Computed values

Measurements on unstrained BiCl3 (Pna21) find a volume of 27.58 Å³/atom (diffraction). According to PET-MAD-S 1.6 (machine-learned potential), BiCl3 in Pm-3m (+2% (001) biaxial strain) has an average volume per atom of 40.8 Å^3/atom.